Calculated properties

crystal; space group; case; experimental value; method; remark; formation energy from the elements [eV/atom]
tetragonal Co₂NiAl₃; P4/mmm; -; -; r²SCAN; -; -0.6
Fe2Rh5Cu; I4/mmm; -; -; PBEsol; -; 0.0
CaSb4; P21/c; -; -; r²SCAN; -; -0.4
orthorhombic Pt₂Fe₅Pd; Imm2; -; -; optPBE-vdW; doubtful: it includes the strain energy of another functional's geometry; 0.0
monoclinic In₂GaPAs₂; Pm; -; -; r²SCAN+rVV10; doubtful: it includes the strain energy of another functional's geometry; -0.3
Sc2GeTe4; I-4m2; -; -; AM05; doubtful: it includes the strain energy of another functional's geometry; -0.8
hexagonal V₂MoTiN₄; P-6m2; -; -; LDA; doubtful: it includes the strain energy of another functional's geometry; -1.5
kesterite copper zinc silicon sulfide; -; -; -; LDA; doubtful: it includes the strain energy of another functional's geometry; -0.7
Ti2Co2SiGe; Pm; Pm order with 58% unlike pairs; -; r²SCAN; -; -0.7
tetragonal ScSe₄; P4/mcc; -; -; PBEsol; -; -0.8
orthorhombic BaSr₃O₃; Ima2; -; -; SevenNet-l3i5 (machine-learned potential); -; -2.1
Ga5Al2Sb7; I-4m2; -; -; r²SCAN; -; -0.2
monoclinic PoSe₂; C2/m; -; -; optB88-vdW; -; -0.1
monoclinic HfTiZr₂Co₂Si₆; Cm; -; -; r²SCAN-L; doubtful: it includes the strain energy of another functional's geometry; -0.3
rhombohedral TiBi₂FeO₆; R3; -; -; optPBE-vdW; -; -1.9
rhombohedral Mo₃Ru₃Ga₂; R3m; -; -; HSE06; -; -0.2
orthorhombic Co₆Pd₂Sn₃Sb; Pmm2; -; -; HSE06; doubtful; -0.1
orthorhombic Ti₂TaIr; Ama2; -; -; WC; doubtful: it includes the strain energy of another functional's geometry; -0.6
Fe3Co4Ge2; P-3m1; -; -; r²SCAN; doubtful: it includes the strain energy of another functional's geometry; -0.2
hexagonal ZrTe₂ (zirconium ditelluride); P6₃/mmc; -; ZrTe2 (P-3m1): formation enthalpy = -294.1 kJ/mol (powder, 298.15 K, fluorine combustion calorimetry); r²SCAN; doubtful: it includes the strain energy of another functional's geometry; -1.0
NbWMo2Co12; P-6m2; -; -; PET-OMat-S (machine-learned potential); -; -0.1
hexagonal HfCo₆Ge₆; P6/mmm; -; -; PBEsol; -; -0.4
orthorhombic Ta₂W₃Pb; Cmmm; -; -; LDA; doubtful: it includes the strain energy of another functional's geometry; 0.4
BeCd4S5; R3m; -; -; r²SCAN; -; -0.8
PbSe2; Pbcn; -; -; SevenNet-0 (machine-learned potential); doubtful; -0.3
tetragonal RuPtAl₂; P4/mmm; -; -; LDA; -; -0.9
Au8In3Sn; R3m; -; -; HSE06; -; -0.1
Ni8Cd; I4/mmm; -; -; HSE06; -; 0.0
cubic ordered Zr₀.₅Ti₀.₅Co; Fm-3m; -; -; PBEsol; -; -0.3
alpha-B2O3; P3121; -; formation enthalpy = -1273.5 kJ/mol (hexagonal, 298 K); PBEsol; -; -2.4
B4AlP3As2; Imm2; -; -; LDA; doubtful: it includes the strain energy of another functional's geometry; -0.2
rhombohedral Pb₇S₃SeTe₃; R3m; -; -; PBEsol; -; -0.5